According to PET-MAD-S 1.6 (machine-learned potential), N6Ta5 (P63/mcm) (biaxially strained by +2% in the (0001) plane) has a volume of 11 Å³ per atom. Experiment gives unstrained N6Ta5 (P63/mcm) a volume of 10.92 Å³/atom (diffraction).

According to SevenNet-l3i5 (machine-learned potential), Al2TaTi (P3m1) (biaxially strained by -2.4% in the (0001) plane) has a volume of 17 Å³ per atom.

At the MACE-MPA-0 (machine-learned potential) level, Co2Pd (P-3m1) shows a volume of 13 Å³ per atom.

At the rigid-ion Morse (force field) level, ZrGeO4 (Cmmm) (at 3 GPa) shows a volume of 11 Å³ per atom. In the lab, ZrGeO4 (I41/a) at ambient pressure shows a volume of 10.41 Å³/atom (diffraction).

At the MACE-MPA-0 (machine-learned potential) level, HfO2 (Pca21) shows a volume of 11 Å³ per atom. In experiments on HfO2 (P21/c), the volume is 11.53 Å³/atom (diffraction).

According to r²SCAN, InF3 (R-3c) (at 5 GPa) has a volume of 13 Å³ per atom. Measurements on InF3 (R-3c) at ambient pressure find a volume of 15.19 Å³/atom (diffraction).

At the LDA level, LiIr2Sn (Fm-3m) shows a volume of 14 Å³ per atom.

At the PBEsol level, PbS2Zn (R-3m) (pressure: 6 GPa) shows a volume of 19 Å³ per atom.

At the PBE level, rock-salt MgSe (Fm-3m) shows a volume of 21 Å³ per atom.

At the PBE level, N3RuZr2 (P-3m1) shows a volume of 11 Å³ per atom.

According to PBE, ordered Ga0.5Al0.5As0.5Sb0.5 (P3m1) (-1% [1-100] uniaxial strain) has a volume of 27 Å³ per atom.

According to MACE-MPA-0+D3(BJ) (machine-learned potential), berlinite AlPO4 (P3221) (at 5 GPa) has a volume of 12 Å³ per atom. As measured, AlPO4 (P3121) at ambient pressure has a volume of 12.86 Å³/atom (diffraction).

At the r²SCAN level, ThSn2O6 (P-31m) shows a volume of 14 Å³ per atom.

According to PBEsol, Hf2ZrTiO8 (P1) has a volume of 11 Å³ per atom.

At the SevenNet-l3i5+D3(BJ) (machine-learned potential) level, F4Zr (P2/c) shows a volume of 13 Å³ per atom. As measured, F4Zr (P42/m) has a volume of 12.04 Å³/atom (293 K, diffraction).

According to PBE, Ge4Ni3Pt (Pm) has a volume of 15 Å³ per atom.

At the PBE level, Sn3S2Se (P-3m1) shows a volume of 26 Å³ per atom.

According to PET-OMat-S (machine-learned potential), Cd3S5SeZn3 (P3m1) has a volume of 24 Å³ per atom.

According to SevenNet-l3i5 (machine-learned potential), Ga2AlBN4 (Pm) has a volume of 10 Å³ per atom.

According to r²SCAN, CsLuO6Ti2 (Amm2) has a volume of 13 Å³ per atom.

At the PBEsol level, Co2IrNiSi4 (Pm) shows a volume of 12 Å³ per atom.

At the PET-OMAD-S (machine-learned potential) level, PtCoOSe (R3m) (-1.2% biaxial strain in the (10-10) plane) shows a volume of 13 Å³ per atom.

According to SevenNet-0 (machine-learned potential), ordered Ca0.5Sr0.5NbO3 (P4/mmm) has a volume of 13 Å³ per atom.

According to MACE-MPA-0 (machine-learned potential), ordered Ge1.5Si1.5N4 (Pm) (biaxially strained by -2.4% in the (100) plane) has a volume of 11 Å³ per atom.